When the (100) surface of stishovite (SiO2) (space group P42/mnm) (6.4 Å film) is calculated with PBE0@PBE, the calculated min. direct gap is 7.256 eV. In the lab, bulk SiO2 (P42/mnm) shows an optical gap of 8.75 eV (single crystal, 290 K, optical absorption threshold).

We ran SevenNet-0 (machine-learned potential) on a neutral Zn vacancy in Zn2SSe (space group P-4m2, tetragonal) (32-atom supercell, referenced to the pure elements) and found that its E_form is 2.6 eV.